Computed values

Task: estimate the a test of r2SCAN's magnetic order (no splitting calculated) result for CuCrO4 (Cmcm).
Answer: average altermagnetic splitting ⟨ΔE⟩ from HSE06 0.000 eV

Experimentally, SrCd2 (Imma) has a volume of 28.46 Å³/atom (diffraction).
Q: What does DFT (r2SCAN) give for SrCd2 (P63/mmc)?
A: The volume per atom is 27.4 Å³/atom.

Q: What does DFT (r2SCAN) give for U2AsS (R-3m)?
A: The maximum atomic magnetic moment μ_max is 2.33 Bohr magnetons, the J_s is 0.67 T, the magnitude of the spin polarization at the Fermi level is 18 % and the energy gain of the FM state over the most stable alternative spin configuration is 29 meV per magnetic atom.

Task: estimate the DFT (r2SCAN) result for ScMoNi6 (Pmm2).
Answer: bulk elastic modulus 201 GPa